r²SCAN+rVV10 run on Zn2PBr (I-42d) finished: calculated E_g = 2.31 eV
PET-MAD-S 1.6 (machine-learned potential) run on NbVC (Cmmm) finished: average volume per atom = 12.6 Å³/atom
EAM (force field) run on α-Co (P6₃/mmc), +2% uniaxial strain along [1-100], other dimensions held finished: lowest ω_opt(Γ) (< 0 if imaginary) = 158.3 cm-1
HSE12s run on ordered Zr₀.₅Ti₀.₅NiGe₂ (P4mm), at 10 GPa finished: average volume per atom = 14.2 Å³/atom
PBEsol run on Mg₃N₂ (P6₃/mmc), +3% biaxial strain in the (0001) plane finished: lowest ω_opt(Γ) (< 0 if imaginary) = 140.3 cm-1
optB88-vdW run on MgPt2Cd (I4/mmm) finished: DOS near E_F (about ±0.2 eV) = 0.265 states/eV per atom, avg. Fermi velocity v_F = 10.02 10⁵ m/s
BEEF-vdW run on BaMoO4 (Cmcm) (remark: doubtful: it includes the strain energy of another functional's geometry) finished: formation enthalpy = -2.65 eV per atom; vs measured: BaMoO4 (I41/a): formation enthalpy -373.8 kcal/mol (298 K)
evGW0@r²SCAN run on ordered Mg₀.₅Zn₀.₅BeS₂ (P4̄2m) finished: calculated smallest valence-to-conduction band gap at the same k-point = 4.920 eV
TPSS run on Cs₂AsCl₅ (I4mm) finished: hole conductivity effective mass (directional harmonic mean) = 3.409 mₑ
PET-OMat-S (machine-learned potential) run on ScZn2 (P6/mmm), -2% biaxial strain in the (0001) plane finished: lowest ω_opt(Γ) (< 0 if imaginary) = 111.3 cm-1
LDA run on TaCuNi (P6₃/mmc), on the lattice of TaIrNi finished: net magnetic moment μ = 0.00 μB/atom
r²SCAN+rVV10 run on Mo₃TaSe₆Te₂ (P2/m) finished: lowest ω_opt(Γ) (< 0 if imaginary) = -222.5 cm-1
HSE06 run on ZrIn6 (Fm-3m) finished: average volume per atom = 25.0 Å³/atom
PBEsol+DMFT run on LiSr₂CuO₄ (P4/mmm), on the lattice of LiSr2AgO4 finished: maximum long-time d-shell magnetic moment in the paramagnetic phase = 0.025 μ_B, maximum equal-time d-shell moment = 0.805 μ_B
r2SCAN run on Ca₂ZnTe₂S (Immm) finished: average volume per atom = 27.2 Å³/atom
r2SCAN run on Rb₂MgCl₄ (I4/mmm) finished: density ρ = 2.767 g/cm³, mean NN distance = 2.725 Å, a = 4.994 Å, cell length c = 16.22 Å, average distance from Cl to the nearest atom = 2.504 Å
r²SCAN+SOC run on TaHf3C4 (Pm-3m) finished: DOS near E_F (about ±0.2 eV) = 0.178 states/eV per atom
PET-OMAD-S (machine-learned potential) run on PtAg₃ (Pm3̄m) finished: formation enthalpy = 0.02 eV per atom
PBEsol run on V2MoAu (P4/mmm) finished: average volume per atom = 14.5 Å³/atom
r2SCAN run on HfTiSi (Fmmm) finished: formation enthalpy = -0.72 eV per atom
r2SCAN run on Ni₂AgSn (P6₃/mmc), on the lattice of Ni2InSn finished: bulk resistivity at room temperature = 13.7 micro-ohm cm
r2SCAN run on Ca₄HgO₅ (I4/m) finished: formation enthalpy = -2.65 eV per atom
HSE06 run on TlSnBr₃ (R3c) finished: average volume per atom = 41.0 Å³/atom
HISS run on CoB (P6₃/mmc) finished: average volume per atom = 7.7 Å³/atom; vs measured: CoB (Pnma): volume 7.86 Å³/atom (diffraction)